Crystal & Symmetry & Case & Theory & Remark & Result & measured \\
\hline
rhombohedral MnHgO3 & R-3 & neutral Hg antisite on the Mn site, relative to the pure elements, supercell of 40 atoms & r2SCAN+rVV10 & - & defect formation enthalpy ΔH_f 7.52 eV & - \\
tetragonal BiSrLi & P4/nmm & - & PBEsol+D3 & doubtful & m_e* 0.15 mₑ & - \\
monoclinic ZnRuCa & C2/m & Ca-site La, substitution level 1/12 & DFT (PBEsol) & - & substitution energy E_sub -0.23 eV & - \\
tetragonal Pt4Rh4Mo(1 0 0) slab & I4/mmm & 8.2 Å thick & DFT (r2SCAN) & - & mean distance to the closest neighbouring atom 2.649 angstrom; film thickness measured between the outermost atomic centers 6.746 angstrom; minimum distance between any two atoms 2.603 angstrom & - \\
cubic Fe13Ge3 & Pm-3m & Fe-site Al (site 2 of 4), substitution level 1/26 & DFT (PBEsol) & - & substitution energy E_sub -1.11 eV & - \\
rhombohedral KPF6(11-20) slab & R-3 & 11.0 Å thick & vdW-DF-cx & doubtful: it includes the strain energy of another functional's geometry & surface energy σ 0.30 J m-2 & - \\
Hf3Zr2S2Se8 & Cm & - & HSE06+D3(BJ) & - & calculated minimum direct energy gap 1.361 eV; hole effective mass (harmonic mean over directions) 0.339 mₑ & - \\
monoclinic Nb7TaAs3P5 & C2 & neutral P-site vacancy (site 1 of 3), 32-atom supercell & r2SCAN+SOC & - & calculated ε(lowest unoccupied) − ε(highest occupied) 0.000 eV & - \\
tetragonal Y2Sb & P4/nmm & - & PET-MAD-S 1.6 (machine-learned potential) & - & elastic modulus C44 28.56 GPa; polycrystalline Poisson's ratio ν (Hill average) 0.256; longitudinal acoustic velocity (polycrystalline average) 4.252 km/s; polycrystalline shear wave velocity 2.436 km/s; elastic Debye temperature θ_D 263.7 K & - \\
tetragonal Al4Ga3Ba2Ge & P-4m2 & - & v2-sregTM & - & electronic density of states near the Fermi level (within about 0.4 eV) 0.268 states/eV per atom & - \\
orthorhombic Mo6C2AsP & Amm2 & - & HISS & - & calculated E_g 0.00 eV & - \\
orthorhombic Al2InSc2N5(0 1 0) slab & Imm2 & 8.8 Å thick & hybrid DFT (HSE06) & - & mean distance to the closest neighbouring atom 2.116 angstrom; film thickness measured between the outermost atomic centers 6.800 angstrom; minimum distance between any two atoms 2.028 angstrom & - \\
hexagonal AlNb4GeC2 & P-6m2 & - & DFT (PBEsol) & - & electronic density of states near the Fermi level (within about 0.4 eV) 0.415 states/eV per atom & - \\
rhombohedral GaMn3C & R-3m & - & DFT (r2SCAN) & - & a-axis lattice constant 5.618 angstrom; unit cell dimension c 6.877 angstrom & - \\
tetragonal RuAsO4 & I4_1md & O-site S (next to 2 As and 1 Ru), substitution level 1/16 & AM05 & - & electronic density of states near the Fermi level (within about 0.4 eV) 0.398 states/eV per atom & - \\
orthorhombic Pd4Ge & Cmmm & neutral interstitial H atom, in the germanium-rich limit, using a cell of 30 atoms & DFT (r2SCAN) & - & defect formation enthalpy ΔH_f -0.09 eV & - \\
rhombohedral NbZr2HfN4 & R-3m & - & PET-OMat-S (machine-learned potential) & - & formation energy -1.60 eV atom⁻¹ & - \\
hexagonal Zn2Sr & P6_3/mmc & - & DFT (PBEsol) & - & atomic volume 21.4 Å³/atom & Zn2Sr (Imma): volume = 24.28 Å³/atom (diffraction) \\
monoclinic TaHf2Se3Te3 & Cm & neutral Ta antisite on the Hf site (next to 2 Se and 4 Te), relative to the pure elements, supercell of 27 atoms & optB88-vdW & doubtful: it includes the strain energy of another functional's geometry & defect formation enthalpy ΔH_f 1.97 eV & - \\
tetragonal AlZn4Sc5 & P4/mmm & - & PET-OMat-S (machine-learned potential) & - & bulk modulus B_0 74 GPa & - \\
monoclinic Hg6TeSSe4 & Cm & - & DFT (PBEsol) & - & arithmetic mean of the Voigt and Reuss shear moduli 13.78 GPa; VRH-averaged elastic modulus E 37.87 GPa; ω_max(Γ) of the simulation cell 244.8 cm^-1; excess enthalpy over a mechanical mixture of Cmc21 Hg3SSe2 and Cmc21 Hg3TeSe2 4.747 meV atom⁻¹; polycrystalline Poisson's ratio ν (Hill average) 0.374; longitudinal acoustic velocity (polycrystalline average) 2.941 km/s & - \\
PtNi2Cu3Al6 & P4mm & Ag substituting for Ni (site 1 of 2), 1 in 8 & r2SCAN+rVV10 & - & substitution energy E_sub 1.72 eV & - \\
monoclinic Mo5Nb & C2/m & - & WC & - & electronic density of states near the Fermi level (within about 0.2 eV) 0.540 states/eV per atom & - \\
tetragonal Nb5Se4 & I4/m & Nb-site Hf (12-fold site), substitution level 1/15 & HSE12s & - & electronic density of states near the Fermi level (within about 0.4 eV) 0.422 states/eV per atom & - \\
orthorhombic Ni2NbTaSi2 & Pmn2_1 & - & DFT (PBEsol) & - & electronic density of states near the Fermi level (within about 0.4 eV) 0.586 states/eV per atom; arithmetic mean of the Voigt and Reuss shear moduli 104.8 GPa; VRH-averaged elastic modulus E 273.1 GPa; ω_max(Γ) of the simulation cell 429.1 cm^-1; excess enthalpy over a mechanical mixture of Pnma NbNiSi and Pnma TaNiSi -1.070 meV atom⁻¹; polycrystalline Poisson's ratio ν (Hill average) 0.302 & - \\
trigonal CoS2O6F2 & P-3 & - & r2SCAN+rVV10 & - & a-axis lattice constant 4.943 angstrom; mass density 3.030 g cm⁻³; mean distance to the closest neighbouring atom 1.524 angstrom & - \\
4H-AgI & - & ultrathin sheet, 3 monolayers & r2SCAN+D3(BJ) & - & calculated minimum direct energy gap 2.115 eV & bulk AgI (wurtzite, P63mc): band gap = 2.8 eV (300 K) \\
tetragonal Pu4O4ICl3 & I4mm & - & DFT (PBEsol) & - & formation energy -2.71 eV atom⁻¹ & - \\
triclinic Al3CaGe & P1 & neutral Al antisite on the Ge site, relative to the pure elements, supercell of 25 atoms & optB88-vdW & doubtful: it includes the strain energy of another functional's geometry & defect formation enthalpy ΔH_f -0.02 eV & - \\
rhombohedral RhIr2RuLa6 & R3 & La-site Hf (site 2 of 2), substitution level 1/18 & BEEF-vdW & - & electronic density of states near the Fermi level (within about 0.4 eV) 0.613 states/eV per atom & - \\
AgCuF6 & R-3 & (10-10) surface, 6.1 Å film & DFT (PBEsol) & - & surface energy σ 0.50 J m-2 & - \\
BaCo2O3 & P2/m & - & HISS & - & total magnetic moment per atom 0.33 Bohr magnetons per atom & - \\